Compound & Space group & Theory & Result & measured \\
\hline
ordered Cd0.8Mg0.2Se & I-4 & HSE06 hybrid DFT & density 5.073 g/cm³; mean distance to the nearest neighbour 2.617 Å; lattice constant a 9.654 Å; lattice constant c 6.103 Å; mean distance from the Mg site to its 4 nearest neighbours 2.576 Å & - \\
AsS2 & P-3m1 & DFT (PBEsol) & density 3.863 g/cm³; mean distance to the nearest neighbour 2.455 Å; lattice constant a 3.420 Å; lattice constant c 5.899 Å; mean distance from the S site to its 6 nearest neighbours 2.938 Å & - \\
GeMnSm & P4/nmm & DFT (PBEsol) & density 8.023 g/cm³; mean distance to the nearest neighbour 2.635 Å; lattice constant a 3.951 Å; lattice constant c 7.368 Å; mean distance from the Ge site to its 4 nearest neighbours 2.452 Å & a = 4.134 Å (powder diffraction) \\
CuAu6Al & P4/mmm & DFT (PBEsol) & density 16.47 g/cm³; mean distance to the nearest neighbour 2.822 Å; lattice constant a 4.017 Å; lattice constant c 7.948 Å; mean distance from the Cu site to its 12 nearest neighbours 2.826 Å & - \\
AlPtTa6 & Pm-3 & r2SCAN meta-GGA & density 15.68 g/cm³; mean distance to the nearest neighbour 2.657 Å; lattice constant a 5.173 Å; mean distance from the Ta site to its 14 nearest neighbours 3.006 Å & - \\
Ba3HfMn2O9 & P3m1 & HSE06 hybrid DFT & density 7.470 g/cm³; mean distance to the nearest neighbour 2.104 Å; lattice constant a 5.610 Å; lattice constant c 6.886 Å; mean distance from the Ba site to its 12 nearest neighbours 2.808 Å & - \\
CN3Nb2Zr2 & R-3m & r2SCAN meta-GGA & density 7.538 g/cm³; mean distance to the nearest neighbour 2.241 Å; lattice constant a 3.219 Å; lattice constant c 31.10 Å; mean distance from the Nb site to its 6 nearest neighbours 2.223 Å & - \\
NbPtSe3Te & Cm & r²SCAN+D3(BJ) & density 7.728 g/cm³; mean distance to the nearest neighbour 2.543 Å; lattice constant a 13.93 Å; lattice constant b 3.634 Å; lattice constant c 6.169 Å; β of the conventional cell 116.1 ° & - \\